Calculated properties

Cs2AgGaCl6 (P4/mmm) by PET-OMat-S (machine-learned potential) → G_Hill 10.28 GPa, modulus of elasticity (Hill average) 26.10 GPa, stiffness matrix element C11 43.56 GPa, stiffness matrix element C12 14.98 GPa, stiffness matrix element C13 11.17 GPa, stiffness matrix element C33 20.81 GPa
rhombohedral CdMg4SeTe4 (R-3m) by MACE-MPA-0 (machine-learned potential) → G_Hill 21.81 GPa, modulus of elasticity (Hill average) 56.22 GPa, stiffness matrix element C11 73.18 GPa, stiffness matrix element C12 28.98 GPa, stiffness matrix element C13 29.03 GPa, stiffness matrix element C33 79.38 GPa
rhombohedral In2TeSe (R3m) by DFT (LDA) (remark: doubtful) → G_Hill 14.33 GPa, modulus of elasticity (Hill average) 36.68 GPa, stiffness matrix element C11 63.54 GPa, stiffness matrix element C12 20.42 GPa, stiffness matrix element C13 15.50 GPa, stiffness matrix element C33 33.55 GPa
galena (PbS) (Fm-3m) by DFT (LDA) → G_Hill 34.93 GPa, modulus of elasticity (Hill average) 88.99 GPa, stiffness matrix element C11 164.7 GPa, stiffness matrix element C12 16.00 GPa, stiffness matrix element C44 19.91 GPa, VRH Poisson's ratio 0.274 [observed: shear modulus 27.9 GPa (isotropic average of measured elastic constants), Young's modulus 70.2 GPa (300 K, from measured sound speeds, ultrasonic pulse-echo), C11 124 GPa (galena, 298 K), C12 29.8 GPa (cubic), C44 24.8 GPa (cubic), Poisson's ratio 0.28 (galena, isotropic mean value for mineral)]
trigonal Cd2Zn2S3Se (P3m1) by SevenNet-l3i5 (machine-learned potential) → G_Hill 17.26 GPa, modulus of elasticity (Hill average) 46.96 GPa, stiffness matrix element C11 75.54 GPa, stiffness matrix element C12 44.79 GPa, stiffness matrix element C13 39.95 GPa, stiffness matrix element C33 107.9 GPa
α-GeTe (R3m) by DFT-r2SCAN → G_Hill 23.83 GPa, modulus of elasticity (Hill average) 57.08 GPa, stiffness matrix element C11 92.05 GPa, stiffness matrix element C12 19.36 GPa, stiffness matrix element C13 17.37 GPa [observed: shear modulus 20 GPa (resonant ultrasound spectroscopy at room temperature), Young's modulus 58.5 GPa (rhombohedral, ceramic, 300 K, derived from ultrasonic sound velocities)]
monoclinic Hf2PtNiSi2 (P21/m) by MACE-MPA-0 (machine-learned potential) → G_Hill 91.92 GPa, modulus of elasticity (Hill average) 236.9 GPa
monoclinic Ga12P6BiSb4As (Cm) by MACE-MPA-0 (machine-learned potential) → G_Hill 27.11 GPa, modulus of elasticity (Hill average) 69.90 GPa, VRH Poisson's ratio 0.289, longitudinal acoustic velocity (polycrystalline average) 4.288 km s⁻¹, transverse wave speed cT in a polycrystalline solid 2.335 km s⁻¹, elastic Debye temperature θD 265.4 K
trigonal In3PAs2 (P3m1) by DFT-PBE (remark: doubtful) → G_Hill 24.59 GPa, modulus of elasticity (Hill average) 63.72 GPa, stiffness matrix element C11 88.22 GPa, stiffness matrix element C12 39.11 GPa, stiffness matrix element C13 28.16 GPa, stiffness matrix element C33 100.4 GPa
CsKPtF6 (F-43m) by DFT-PBEsol → G_Hill 8.47 GPa, modulus of elasticity (Hill average) 21.86 GPa, stiffness matrix element C11 29.57 GPa, stiffness matrix element C12 11.33 GPa, stiffness matrix element C44 8.06 GPa
trigonal GeV4C4Sn (P3m1) by MACE-MPA-0 (machine-learned potential) → G_Hill 30.72 GPa, modulus of elasticity (Hill average) 85.56 GPa, stiffness matrix element C11 200.2 GPa, stiffness matrix element C12 152.8 GPa, stiffness matrix element C13 87.15 GPa, stiffness matrix element C33 169.2 GPa
monoclinic MgSnSi2O7 (C2) by SevenNet-l3i5 (machine-learned potential) → G_Hill 63.97 GPa, modulus of elasticity (Hill average) 168.0 GPa